Calculated properties

Compound; Space group; Case; Theory; Atomic volume [A^3/atom]; experimental value
Li6TlSi; P4/mmm; -; r2SCAN; 16.4; -
LaPdH3; #221; -; r2SCAN; 11.3; -
BaMo3N6; #182; -; r2SCAN; 14.8; -
CAs2O5; #19; -; r2SCAN; 17.2; -
Li2PtP; #216; -; r2SCAN; 12.4; -
GdNiH3; #63; -; r2SCAN; 9.6; -
SrAs2O6; P-31m; -; HSE06; 12.4; -
Sb2OSe2; #5; -; vdW-DF-cx; 22.7; -
Nb4Mo2ZnSn; #47; -; r2SCAN; 17.2; -
LiAl(CN2)2; #12; -; rev-vdW-DF2; 9.8; -
Li2CdSb; #216; -; r2SCAN; 21.4; -
rutile-type palladium(II) fluoride; -; -; r2SCAN+rVV10; 13.9; volume = 13.64 Å³/atom (diffraction)
NaReO3; Pm-3m; -; r2SCAN+rVV10; 11.3; -
BiMnCrS4; P2/m; -; r2SCAN+rVV10; 19.9; -
LiCa2IO6; #14; no spin; r2SCAN; 11.7; -
TlInTe; #164; -; PBEsol; 31.7; -
Li4Sr3Si2N6; #12; -; r2SCAN; 12.2; -
RbTa(AsO4)2; #164; -; HSE06; 18.4; -
TbTa4C5; #166; -; r2SCAN; 11.9; -
cubic perovskite RbHgF3; -; -; r2SCAN; 18.7; volume = 17.86 Å³/atom (diffraction)
PbBiO2Cl; #123; -; r2SCAN; 19.6; PbBiO2Cl (Cmcm): volume = 19.49 Å³/atom (diffraction)
potassium tetrabromoplatinate(II); #123; -; r2SCAN+rVV10; 32.5; -
Ca2(CO3)I2; #150; -; r2SCAN; 25.0; -
Ag2BaS2; #164; -; r2SCAN+rVV10; 23.6; volume = 23.97 Å³/atom (diffraction)
Ba2TiWS6; #164; -; r2SCAN+rVV10; 22.5; -
RbAcHf2O6; #31; -; PBEsol; 14.1; -
RbCu4S3; #63; -; r2SCAN+rVV10; 18.9; -
LiBeB3N4; #160; -; PBE; 10.3; -
ZrNbO2Cl4; #2; -; r2SCAN+D4; 21.4; -
MgGaSbTe; R3m; -; r2SCAN+rVV10; 31.0; -
LiNi3H4; #221; -; PBE; 6.4; -
nickel carbodiimide; #194; -; r2SCAN; 9.8; volume = 9.98 Å³/atom (293 K, diffraction)